DFT results

In the lab, unstrained FeNbF6 (R-3) shows a volume of 14.85 Å³/atom (diffraction). According to LDA, FeNbF6 (No. 225) (ε_biax = +1% in the (001) plane) has a volume of 15.6 Å³/atom.
At the PBEsol level, YMn2Si2 (I4/mmm) shows a magnetic moment of 0.68 μB/atom.
At the mBEEF level, Y2Pt2In (No. 71) shows a density of states within about 0.2 eV of the Fermi level of 0.521 states/eV per atom.
At the LDA level, BaCu4Sb2 (No. 65) shows a density of states within about 0.2 eV of the Fermi level of 0.371 states/eV per atom.